Calculated properties

La4CSe3 (space group P2/c, #13), neutral Se_C center, 32-atom host supercell, chemical potentials taken from the elemental phases / r²SCAN+D3(BJ)-ATM (remark: doubtful: it includes the strain energy of another functional's geometry) / ΔEf -3.86 eV
MgO (magnesium oxide) (space group P6_3mc, #186), (11-20) surface, 4.9 Å slab / HSE06 / calculated Eg^dir 4.143 eV; vs lab value: bulk MgO (rock salt, Fm-3m): band gap 7.83 eV
(11-20) HgSnCs2Br6 surface (space group R-3, #148), 12.0 Å slab / PBEsol / E_vac − E_CBM 4.61 eV
Al3PAs2 (space group I-4m2), (100) surface, 4.0 Å film / HSE06 / ionisation energy 6.20 eV